Calculated properties

crystal	symmetry	case	method	remark	result	experimental value
MnGa15As15Se	R3m	-	DFT-r2SCAN	-	magnetization M 0.00 Bohr magnetons per atom	-
beryllium nickel fluoride (BeNiF6)	P2_1/c	-	r2SCAN+rVV10	-	bulk modulus K 33 GPa	-
K2CuSiO4	Pca2_1	-	DFT-r2SCAN	-	cell volume per atom 14.1 Å^3/atom	-
strontium lutetium gallium oxide (Sr3LuGaO6)	R-3c	(12-32) surface	DFT-r2SCAN	-	specific surface energy 1.24 J/m2	-
magnesium hafnium nitride (MgHf3N)	P-3m1	-	DFT-r2SCAN	-	bulk modulus K 112 GPa	-
ScHfSi2	Amm2	(100) surface	DFT-r2SCAN	-	specific surface energy 1.66 J/m2	-
GdSb8(BF3)2(BF4)5F38(1 1 0) surface	Cm	-	r2SCAN+rVV10	perhaps lowered by a distortion	specific surface energy 0.24 J/m2	-
Hg2GeO4	Fddd	-	DFT-r2SCAN	-	cell volume per atom 14.8 Å^3/atom	volume = 14.35 Å³/atom (diffraction)
ThHf2O6	C2/m	(10-1) surface, against: GaN	DFT-r2SCAN	-	VBM depth below vacuum (semi-local functional) 6.97 eV; semilocal electron affinity χ = E_vac − EC 1.34 eV	-
Cs8W3TeO16	Pm	-	DFT-r2SCAN	-	formation energy from the elements -2.17 eV/atom	-
Na2SiTeSe2	Cmc2_1	-	DFT-HSE06	-	calculated band gap 2.89 eV	-
Ba2Al2GeO3	R32	-	DFT-r2SCAN	-	bulk modulus K 65 GPa	-